First-principles data

With HSE, we obtain for VLaNaO4 (P4/nmm) a theoretical direct band gap of 3.14 eV.
With HSE, we obtain for SiO2 (I41/amd) a theoretical direct band gap of 7.47 eV. When SiO2 (P42/mnm) is measured, the optical gap is 8.75 eV (single crystal, 290 K, optical absorption threshold).
With r2SCAN+U, we obtain for CoLiP2O7 (P2_1/c) a theoretical direct band gap of 1.81 eV.
With r²SCAN, we obtain for YSmCs2S4 (Pmma) (remark: 4f levels left out) a theoretical direct band gap of 2.59 eV.